Benchmark for TiSb2 (I4/mcm)

Volume: calculated: PBEsol 20.96 Å³/atom; PET-OMat-S (machine-learned potential) 21.98 Å³/atom; LDA 20.57 Å³/atom; r2SCAN+rVV10 21.42 Å³/atom; PBE 21.89 Å³/atom; vdW-DF2 25.01 Å³/atom; SevenNet-l3i5 (machine-learned potential) 21.86 Å³/atom; r2SCAN 21.68 Å³/atom; rev-vdW-DF2 21.59 Å³/atom; PET-OMAD-S (machine-learned potential) 21.04 Å³/atom; MACE-MPA-0 (machine-learned potential) 21.51 Å³/atom; r2SCAN+D4 21.42 Å³/atom | measured: 21.42 Å³/atom (293 K, diffraction); 21.51 Å³/atom (293 K, diffraction)
Lattice constant a: calculated: PBEsol 6.638 Å; r2SCAN 6.702 Å; PBE 6.727 Å | measured: 6.653 Å (Al2Cu type (C16)); 6.666 Å (CuAl2 type); 6.65 Å (CuAl2 type (C16)); 6.649 Å (tetragonal CuAl2-type, 298 K, single crystal X-ray diffraction)
Lattice constant c: calculated: PBEsol 5.707 Å; r2SCAN 5.801 Å; PBE 5.797 Å | measured: 5.817 Å (CuAl2 type)